Computed values

We ran LDA on a freestanding sheet of beta-InSe in P63/mmc, hexagonal (1 layer thick) and found that its cleavage energy is 0.16 J m⁻². We ran GGA-PBE on ordered Sc0.6Al0.4N in C2/m, monoclinic and found that its frequency of the lowest Γ-point optical mode (negative values denote imaginary frequencies) is 88.99 cm⁻¹. When ZrSiO4 (110) in I41/amd, tetragonal (film thickness 4.7 Å) is calculated with GGA-PBE (remark: doubtful: it includes the strain energy of another functional's geometry), the γ_surf is 1.09 J m⁻². We ran PET-MAD-S 1.6 (machine-learned potential) on P substituting for Ge (site 3 of 3) in SnSi5Ge6 in P31m, trigonal (1 in every 18 substituted) and found that its substitutional energy is 0.13 eV. We ran revPBE on a slab cut parallel to the (100) plane of TiSi (about 11 Å thick, with zirconium in place of the outermost titanium) (remark: doubtful) and found that its density of electronic states g(E) within roughly 0.2 eV on either side of the Fermi level is 0.566 states/eV per atom. When LiZn (110) in Pm-3m, cubic (film thickness 17.2 Å) is calculated with GGA-PBE, the density of electronic states g(E) within roughly 0.2 eV on either side of the Fermi level is 0.344 states/eV per atom. We ran PBE+D3(BJ) on Cl substituting for S (next to 3 Mo) in ordered W0.5Mo0.5STe in P3m1, trigonal (1 in every 8 substituted) (remark: doubtful) and found that its total magnetization of the cell is 0.250 μ_B and its maximum site-projected spin moment is 0.073 μ_B. When TiMoFe2 (110) in P4/mmm, tetragonal (film thickness 4.2 Å) is calculated with LDA (remark: doubtful: it includes the strain energy of another functional's geometry), the γ_surf is 2.75 J m⁻². We ran HSE06@PBE on In2Ga3AlAs5P in P1, triclinic and found that its calculated band gap Eg is 0.98 eV. We ran rev-vdW-DF2 on GeSb2Te4 in R3m and found that its a-axis lattice constant is 4.275 angstrom, its c is 41.36 angstrom, its calculated density is 6.289 g/cc, its average nearest-neighbor distance is 2.984 angstrom and its average interlayer spacing is 13.79 angstrom. In the lab, GeSb2Te4 (stable, layered, R-3m) shows a density of 6.467 g/cm³ (calculated from lattice parameters). When TiMoN2 (10-10) in P-3m1, trigonal (film thickness 4.9 Å) is calculated with revPBE, the vacuum work function is 3.89 eV. We ran MACE-MPA-0 (machine-learned potential) on ordered Sr0.5Ca0.5TiO3 (100) in I-42m, tetragonal (film thickness 8.1 Å) and found that its γ_surf is 0.93 J m⁻². When AlAsN2O (010) in Cc, monoclinic (film thickness 8.7 Å) is calculated with HSE06@PBE, the electron affinity (EA) is 3.73 eV. We ran LDA on Nb substituting for W in ordered W0.5Mo0.5S2 in P-3m1, trigonal (1 in every 6 substituted) (remark: doubtful) and found that its total magnetization of the cell is 0.117 μ_B and its maximum site-projected spin moment is 0.023 μ_B. When Pd2Pt4Ge3 (010) in Amm2, orthorhombic (film thickness 17.4 Å) is calculated with GGA-PBE, the density of electronic states g(E) within roughly 0.2 eV on either side of the Fermi level is 0.269 states/eV per atom. We ran r²SCAN on Nb substituting for Mo in MoSiC2 in P3m1, trigonal (25% Nb doping) and found that its density of electronic states g(E) within roughly 0.4 eV on either side of the Fermi level is 0.287 states/eV per atom. We ran GGA-PBE on Al substituting for Zn in BeZnSe2 in I-42d, tetragonal (1 in every 8 substituted) (remark: doubtful: the moment doesn't fit the electron count, so bands are partly filled on this k-mesh) and found that its total magnetization of the cell is 0.523 μ_B and its maximum site-projected spin moment is 0.091 μ_B. When Ca3NAs (001) in Pnma, orthorhombic (film thickness 10.0 Å) is calculated with PBEsol+D3, the ionization potential (IP) is 1.25 eV. We ran GGA-PBEsol on hcp Ru in P63/mmc, hexagonal and found that its cell volume per atom is 13.3 Å^3/atom. In the lab, Ru (P63/mmc) shows a volume of 13.57 Å³/atom (diffraction). We ran LDA on PdNiGeSi in P21 and found that its density of electronic states g(E) within roughly 0.2 eV on either side of the Fermi level is 0.311 states/eV per atom. When a neutral missing Si atom in FeB-type LaSi (supercell of 32 atoms, under silicon-rich conditions) is calculated with LDA (remark: doubtful: it includes the strain energy of another functional's geometry), the formation enthalpy is 2.39 eV. We ran PBE+D3(BJ) on a freestanding sheet of CuSnO2 in P4mm, tetragonal (2 ML) (remark: doubtful) and found that its vacuum work function is 5.12 eV. When ordered Sn0.5Si0.5O2 (010) in Cmmm, orthorhombic (film thickness 12.9 Å) is calculated with SevenNet-l3i5 (machine-learned potential), the γ_surf is 1.13 J m⁻². We ran GGA-PBEsol on ordered CdS0.5Se0.5 (110) in P4/mmm, tetragonal (film thickness 13.8 Å) and found that its average nearest-neighbor distance is 2.702 angstrom, its separation of the film's two opposite outermost atomic planes is 11.44 angstrom and its smallest interatomic separation is 2.594 angstrom. We ran GGA-PBE on neutral antisite In on the As sublattice in zinc-blende InAs in F-43m, cubic (supercell size: 32 atoms) and found that its mean outward NN displacement Δr around the defect is 0.124 angstrom and its maximum host-atom displacement is 0.124 angstrom. We ran HSE06@PBE on a neutral O interstitial defect in rock-salt GaN in Fm-3m, cubic (supercell size: 32 atoms) and found that its calculated largest Eg near the Fermi energy is 1.732 eV and its calculated occupied-unoccupied gap is 1.732 eV. In the lab, undoped GaN (wurtzite, P63mc) shows a band gap of 3.44 eV (300 K). When neutral interstitial Nb in Ba3Sr2Ta2Nb2O15 in P3m1, trigonal (24-atom supercell, elemental reference states) is calculated with SevenNet-l3i5+D3(BJ) (machine-learned potential), the formation enthalpy is 2.29 eV. When LiYAlSi2 in Imm2, orthorhombic is calculated with GGA-PBEsol (remark: doubtful: it includes the strain energy of another functional's geometry), the heat of formation is -0.39 eV per atom. We ran r2SCAN+SOC on a slab cut parallel to the (11-20) plane of TaC (about 11 Å thick, with silicon in place of the outermost carbon) and found that its vacuum work function is 4.86 eV. When alpha-quartz SiO2 (0001) in P3221, trigonal (film thickness 5.5 Å) is calculated with MACE-MPA-0+D3(BJ) (machine-learned potential), the γ_surf is 2.41 J m⁻². In experiments on SiO2 (quartz, P3121), the mean surface energy is 0.78 J/m² (powder). When Zn6SeTe5 in C2, monoclinic is calculated with Stillinger-Weber (force field) (remark: without LO-TO splitting), the ω_max(Γ) is 303 cm⁻¹. We ran HSEsol on a neutral O interstitial in ilmenite-type ZnTiO3 in R-3 (40-atom cell) and found that its calculated largest Eg near the Fermi energy is 4.477 eV and its calculated occupied-unoccupied gap is 4.477 eV. When undoped ZnTiO3 (R-3) is measured, the band gap is 3.1 eV.